Computed values

Task: estimate the r2SCAN+rVV10, averaged at 300 K result for rutile SnO2 (P42/mnm).
Answer: avg. mh* 1.56 m_e

Q: What does r2SCAN, with independent particles give for NaCl-type protactinium mononitride?
A: The imaginary refractive index k of the film at 365 nm is 0.77 and the film n at 365 nm is 2.67.

Task: estimate the DFT-r2SCAN result for LiAlTe2 (I-42d).
Answer: r2SCAN electron-phonon coupling constant λ at a doping of 0.05 holes per atom 0.468, ω_log (r2SCAN, 0.05 holes/atom) 10.2 meV, r2SCAN superconducting transition temperature from anisotropic theory with 0.05 holes per atom 0.8 K and r2SCAN-calculated critical temperature for superconductivity at a hole doping level of 0.05 per atom 0.8 K

Q: What does DFT-HSE06 give for Ag4TeS5 (I4/m)?
A: The volume per atom is 19.6 Å3/atom.

Q: What does r2SCAN, from the Fermi surface give for cubic Ni₂Zn₃Si (#227)?
A: The average unscreened plasma frequency is 4.85 eV.

Task: estimate the DFT-r2SCAN result for MgV4S8 (F-43m).
Answer: highest magnetic moment on any atom 1.40 μ_B, magnetisation μ0M 0.29 T and magnetic energy difference ΔE = E_other − EFM (lowest-energy other order) 13 meV per magnetic atom

Q: What does DFT-r2SCAN give for cristobalite-type boron orthophosphate?
A: The crystal density is 2.79 g/cc, the energy relative to the most stable decomposition products is -180 meV atom⁻¹ and the cohesive energy is 5.94 eV per atom.
Experimentally, it has a density of 2.81 g/cm³.

Q: What does DFT-HSE06 give for cubic HfOS (hafnium oxysulfide) (#198)?
A: The theoretical smallest direct gap is 4.78 eV and the bandgap calculated with spin–orbit coupling (SOC) is 3.89 eV.

Task: estimate the r2SCAN+rVV10 result for 1T-HfSe2 (P-3m1).
Answer: highest directional κL at 300 K (r2SCAN+vdW) 11.4 W/(m K)

Q: What does DFT-r2SCAN give for SrYScTe4 (P2/m)?
A: The E_f is -1.68 eV per atom.

Q: What does r2SCANh give for La2W2O9 (P-1)?
A: The volume per atom is 13.4 Å3/atom.
When it is measured, the volume is 13.37 Å³/atom (293 K, diffraction).

Q: What does DFT-r2SCAN give for rhombohedral Ca₃Al₂O₆ (C3A) (#167)?
A: The E_f is -3.25 eV per atom.
Measurements on Ca3Al2O6 (Pa-3) find a formation enthalpy of -3.355 eV/atom (298 K).

Q: What does DFT-r2SCAN give for monoclinic dimagnesium diborate?
A: The bulk modulus B0 is 128 GPa.

Q: What does DFT-r2SCAN give for monoclinic Sc₃Te₂Se₂ (#12)?
A: The E_f is -1.67 eV per atom.

Task: estimate the Boltzmann equation in r2SCAN, with Mg's mass set to 65.4 result for tetragonal ordered Mg₀.₅Zn₀.₅S (#115) (temperature: 300, mass of: Mg, mass: 65.4).
Answer: average lattice thermal conductivity at 300 K (BTE, r2SCAN) with the atomic mass of one element changed 26.71 W/(m K), lattice thermal conductivity along the most conductive direction at 300 K (BTE, r2SCAN, atomic mass of one element changed) 27.67 W/(m K), minimum over directions of the lattice thermal conductivity κl at 300 K from r2SCAN Boltzmann transport with mass substitution on one element 24.78 W/(m K), r2SCAN-BTE phonon thermal conductivity anisotropy factor (highest/lowest direction) at 300 K after changing the atomic mass of one element 1.12, isotopically pure average lattice thermal conductivity at 300 K (r2SCAN, BTE, one element's mass changed) 29.00 W/(m K) and mean fractional linewidth ⟨Γ/ω⟩ at T = 300 K from the phonon BTE (r2SCAN, one element assigned a different mass) 1.63 %

Task: estimate the DFT-r2SCAN result for orthorhombic ThRe₂SiC (#63).
Answer: E_f -0.53 eV per atom

Q: What does r2SCAN+rVV10 give for monoclinic SrNd₂Si₂Se₈ (#9) (NM calculation)?
A: The crystal density is 5.03 g/cc.

Q: What does DFT-r2SCAN give for tetragonal Ta₂GaSb₃ (#115)?
A: The √⟨v_F²⟩ is 3.20 10⁵ m/s, the plasma frequency ωp along a is 2.13 eV, the b-axis plasma frequency is 2.13 eV and the plasma energy along the c direction is 1.75 eV.

Task: estimate the DFT-PBEsol result for tetragonal YCo₂B₂C (#139).
Answer: volume per atom 10.4 Å3/atom

Task: estimate the DFT-r2SCAN result for cubic NdPd₃Se₄ (#223).
Answer: volume per atom 21.9 Å3/atom

Q: What does DFT-r2SCAN give for the (21̄1̄2) surface plane of trigonal Cr₂Te₃ (dichromium tritelluride) (#163)?
A: The work function φ is 5.12 eV.

Task: estimate the DFT-r2SCAN result for orthorhombic GaTaBr₈ (#63).
Answer: total magnetic moment per atom 0.00 μB per atom

Q: What does r2SCAN+U give for hexagonal Sr₂CrNbO₆ (#194)?
A: The bulk modulus B0 is 159 GPa.

Q: What does a fit to the RPA's screening (on r2SCAN's bands) give for rhombohedral HfH₂Te (#160)?
A: The range-separation parameter of the model dielectric function is 1.34 Å⁻¹.